Calculated properties

compound; space group; case; experiment; theory; remark; result
SrGaAlS4; P4/nbm; lattice fixed to that of BaGaAlS4; -; LAK; -; computed smallest direct gap 3.814 eV
diamond (C); -; +3% (110) biaxial strain; unstrained C (diamond, Fd-3m): smallest direct gap = 7.3 eV (298 K); HSE06; -; computed smallest direct gap 6.147 eV
ordered Hf0.75Zr0.25Se2; P-3m1; 2 GPa; -; optB86b-vdW; doubtful: the gap is so narrow that the bands may be crossed or inverted; computed smallest direct gap 0.909 eV
RbCdIrBr4Cl2; C2; (100)-plane biaxial strain: +3.6%, cell clamped out of plane; -; ωB97X; -; computed smallest direct gap 8.377 eV
CdBeSSe; P3m1; -; -; r2SCAN+D3(BJ); -; computed smallest direct gap 2.206 eV
CdMg2S2Se; R3m; -; -; evGW0@r2SCAN; -; computed smallest direct gap 3.135 eV
SnF4; I41md; -; -; r2SCAN; -; computed smallest direct gap 3.987 eV
ordered CdGe0.5Si0.5N2; I-4; -; -; evGW0@r2SCAN; -; computed smallest direct gap 2.935 eV
K4IClBr2; I-4; +0.75% biaxial strain in the (001) plane; -; evGW0@r2SCAN; -; computed smallest direct gap 7.179 eV
ZnTe; P6422; +2.25% uniaxial strain along [0001]; unstrained ZnTe (F-43m): band gap = 2.26 eV (298 K); DD-RSH-CAM; -; computed smallest direct gap 1.489 eV
K2BaMo2O8; R-3m; +1% uniaxial deformation along [1-100]; -; r2SCAN+D3(BJ)-ATM; -; computed smallest direct gap 5.029 eV
RbLi2ScSb2; P-3m1; -; -; HSE03; -; computed smallest direct gap 0.983 eV
B4PAs2Sb; R3m; +1% (11-20) biaxial strain; -; HSE06; -; "computed smallest direct gap 2.378 eV; energy relative to the unstrained cell 3.117 meV/atom; mean in-plane stress, positive in tension 3.478 GPa"
Sr2HgO2Cl2; C2/m; +0.5% (001) biaxial strain; -; HSE06; -; computed smallest direct gap 5.339 eV
ordered Ga0.75Al0.25P; P-4m2; +0.75% (001) biaxial strain; -; DD-r2SCANH; -; computed smallest direct gap 2.259 eV
KTaO3; Pm-3m; -; smallest direct gap = 4.15 eV (295 K, spectroscopic ellipsometry); v2-sregTM; -; computed smallest direct gap 2.936 eV
Ti2Sn2Te3SSe4; P1; +1.2% shear strain between [010] and [001]; -; PBEsol; doubtful: the gap is so narrow that the bands may be crossed or inverted; computed smallest direct gap 0.451 eV
InGa3AlAs2Sb3; Cm; at 6 GPa; -; CAM-B3LYP; -; computed smallest direct gap 4.100 eV
BaTiF6; R-3m; -; -; evGW@r2SCAN; -; computed smallest direct gap 10.95 eV
LiAgAl2S4; I-4; lattice fixed to that of LiAgAl2Se4; -; mBJ; -; computed smallest direct gap 3.572 eV
ordered ZnSn0.5Si0.5O3; R3; -; -; GW (G₀W₀@PBEsol); -; computed smallest direct gap 4.479 eV
ZrSn2S3Se3; P3m1; -; -; HSE06+D3(BJ); -; computed smallest direct gap 1.883 eV
CaMoSe4; I41/a; lattice fixed to that of SrMoSe4; -; evGW@r2SCAN; -; computed smallest direct gap 1.592 eV
LuYTl2Te3S; Pm; on the lattice of LaYTl2Te3S; -; RS-DDH; -; computed smallest direct gap 1.958 eV
MgCd5Se4Te2; P31m; -; -; B3PW91; -; computed smallest direct gap 1.921 eV
ordered In0.5Al0.5P0.5Sb0.5; R3m; -1.2% (0001) biaxial strain; -; MVS; -; computed smallest direct gap 0.550 eV
Rb2ZnI3Cl; Immm; -; -; HSE06; -; computed smallest direct gap 2.797 eV
InGa5P6; P31m; lattice fixed to that of InGa5As6; -; ωB97X; -; computed smallest direct gap 5.869 eV
monoclinic Cu2GeS3; -; +1.5% (010) biaxial strain; unstrained Cu2GeS3 (Cc): band gap = 1.65 eV (powder, 295 K, quantum-efficiency edge); GLLB-SC; -; computed smallest direct gap 0.893 eV
MgO; -; -0.8% uniaxial deformation along [110]; unstrained MgO (rock-salt, Fm-3m): band gap = 7.8 eV (approximate); HSE06; -; computed smallest direct gap 6.571 eV
ordered Hg0.75Zn0.25S0.75Se0.25; P3m1; -; -; HSE06; -; computed smallest direct gap 0.463 eV
NaScS2; P-3m1; -; -; HSE06; -; "computed smallest direct gap 3.643 eV; hole mass (harmonic mean over directions) 0.480 m_e"